Simulation summary

compound  symmetry  experiment  theory  calculated E_gap [eV]
MnCo4Sn6  Cm  -  r2SCAN meta-GGA  0.00
Bi15Sc16TaS48  R3  -  HSEsol  0.85
HfS3  P21/m  band gap 2.45 eV (monoclinic P2_1/m, single crystal, UV-VIS absorption)  an optimally tuned hybrid with spin-orbit coupling  2.26
RbGdHgSe3  Cmcm  -  HSE06 hybrid DFT  2.22
SrY2Se4  Pnma  -  HSE06 hybrid DFT  2.21
YMg4Pd2  P42/mnm  -  r2SCAN meta-GGA  0.00
barium gadolinium tantalate  I4/m  -  r2SCAN meta-GGA  3.89
HfZrS6  Pm  -  HSE06 hybrid DFT  1.97